Calculated properties

vdW-DF-cx predicts that orthorhombic boron nitride (Fmm2, orthorhombic) has an energy relative to the P63/mmc structure of 1.59 meV/atom.
PBEsol predicts that trigonal ordered CdSe0.5Te0.5 (P3m1, trigonal) has a density of 5.745 g/cm³, a mean distance to the nearest neighbour of 2.683 Å, a lattice constant a of 4.448 Å, a lattice constant c of 7.279 Å and a shortest distance from Cd to another atom of 2.637 Å.
LDA (VWN) gives orthorhombic ordered SnS0.5Se0.5 (Amm2, orthorhombic) (-2% (001) biaxial strain) (remark: doubtful) a computed band gap of 0.0 eV.
PBE gives TiO2 (P3221) a density of 2.200 g/cm³, a mean distance to the nearest neighbour of 1.819 Å, a lattice constant a of 5.749 Å, a lattice constant c of 6.317 Å and a mean distance from the Ti site to its 4 nearest neighbours of 1.819 Å. As measured, TiO2 (phase not stated) has a density of 4.1 g/cm³.
r2SCAN+rVV10 predicts that orthorhombic zirconium pentatelluride (Cmcm, orthorhombic) has a bulk modulus of 25 GPa.
r2SCAN gives monoclinic Si11C (Cm, monoclinic) a density of states within about 0.4 eV of the Fermi level of 0.057 states/eV per atom.
BLYP+D3 gives InGaSb2 (P3m1) a volume of 34 Å³/atom.
PBE gives cubic AgPdAl2 (Fm-3m, cubic) a density of states within about 0.2 eV of the Fermi level of 0.211 states/eV per atom, a mean Fermi velocity of 12.46 10⁵ m/s, a shear modulus (Hill average) of 35.38 GPa, a Young's modulus (Hill average) of 97.10 GPa, an elastic constant C11 of 144.1 GPa and an elastic constant C12 of 117.9 GPa.
PET-MAD-S 1.6 (machine-learned potential) gives orthorhombic zinc tin nitride (Pna21, orthorhombic) a volume of 13 Å³/atom.
r2SCAN predicts that fcc iridium has a density of states within about 0.2 eV of the Fermi level of 0.904 states/eV per atom, a mean Fermi velocity of 7.981 10⁵ m/s, a shear modulus (Hill average) of 238.2 GPa, a Young's modulus (Hill average) of 590.6 GPa, an elastic constant C11 of 634.3 GPa and an elastic constant C12 of 249.6 GPa. Measurements on it find a shear modulus of 208 GPa (293 K), a Young's modulus of 524 GPa (annealed), a C11 of 580 GPa (single crystal, 300 K) and a C12 of 242 GPa (single crystal, 300 K).
PBE+D3(BJ) predicts that WZ indium(III) arsenide (remark: doubtful: it includes the strain energy of another functional's geometry) has an energy relative to the zinc blende structure of 9.62 meV/atom.
PBEsol gives alpha-quartz germanium oxide (P3121, trigonal) a lowest optical phonon at the zone centre (negative if imaginary) of 118.1 cm⁻¹, a mean electronic relative permittivity of 3.176, a long-wavelength refractive index (mean over directions) of 1.782 and a birefringence (extraordinary less ordinary index) of 0.031. In experiments on it, the refractive index is 1.735 (quartz) and the size of the birefringence is 0.04 (hexagonal). In experiments on GeO2 (P42/mnm), the electronic permittivity is 4.1 (in the basal plane).